Simulation summary

compound	space group	case	method	result	experiment
LiIrGa2	Fm-3m	biaxially strained by -1.5% in the (001) plane	DFT-r2SCAN	atomic volume 14 Å³ per atom	unstrained LiIrGa2 (Fm-3m): volume = 13.53 Å³/atom (diffraction)
ordered MgS0.5Se0.5	P3m1	-	BLYP	formation enthalpy -1.6 eV per atom	-